| crystal | space group | case | theory | remark | result | experiment |
|---|---|---|---|---|---|---|
| NaLiSe2 | No. 187 | - | PBE+D3(BJ) | doubtful: it includes the strain energy of another functional's geometry | ΔH_f -0.86 eV/atom | - |
| CdZnO2 | No. 156 | +2.25% biaxial strain parallel to (0001) | GW (G₀W₀@PBE) | - | theoretical energy gap 0.54 eV | - |
| MgCdZnO3 | Cm | +1.5% shear strain between [010] and [001] | HSE03 | - | theoretical energy gap 2.19 eV | - |
| GaPO4 | C2221 | +0.8% uniaxial strain along [010] | PBEsol | - | volume 14.3 Å^3/atom | unstrained GaPO4 (C2221): volume = 13.89 Å³/atom (diffraction) |
| GeSi2N4 | No. 9 | +2% biaxial strain parallel to (001) | GFN1-xTB (tight binding) | doubtful | hole conductivity effective mass (directional harmonic mean) 2.465 m_0 | - |
| CoAgAl2 | P4/mmm | - | PBEsol | - | ΔH_f -0.36 eV/atom | - |
| TiPdNi2Si4 | No. 6 | shear strain of +1.8% between the [001] and [010] directions | PBEsol | - | DOS near E_F (about ±0.2 eV) 0.574 states/eV per atom; strain energy E_s 0.678 meV atom⁻¹; shearing stress 0.879 GPa | - |
| MgZnO2 | No. 156 | -1% biaxial strain parallel to (0001) | rigid-ion Morse (force field) | - | strain energy E_s 1.210 meV atom⁻¹; avg. in-plane stress (+ = tension) -1.671 GPa | - |
| LuScSi2O7 | No. 5 | +1.5% biaxial strain parallel to (001) | MACE-MPA-0 (machine-learned potential) | - | strain energy E_s 3.903 meV atom⁻¹; avg. in-plane stress (+ = tension) 3.367 GPa | - |
| ZrTiCo2Si4 | No. 6 | +3% biaxial strain parallel to (100) | PBEsol | - | distance from cobalt to the furthest atom in its first coordination sphere 2.559 Å; out-of-plane strain ε_⊥ for the (100) orientation -2.300 % | - |
| SnH4 | No. 50 | - | PBE0 | - | theoretical energy gap 6.59 eV | - |
| ZnHgSSe | No. 25 | -1.5% biaxial strain parallel to (001) | r2SCAN | - | a-axis length 3.981 Å; b-axis lattice constant 4.030 Å; lattice constant c 5.983 Å; volumetric mass density 6.522 g/cc; mean nearest-neighbour distance 2.430 Å; min. Zn–1NN distance 2.355 Å | - |
| Fe3Ga2C | P4132 | - | PBE | - | net magnetization 0.71 μB per atom | - |
| SnGe2O6 | C2 | C2 order with 33% unlike pairs | r2SCAN | - | ΔH_f -1.68 eV/atom | - |
| Zn2SSe | No. 156 | +0.5% biaxial strain parallel to (0001) | PBE | - | out-of-plane strain ε_⊥ for the (0001) orientation -0.281 % | - |
| LuAu2 | No. 139 | - | r2SCAN | - | volume 19.9 Å^3/atom | - |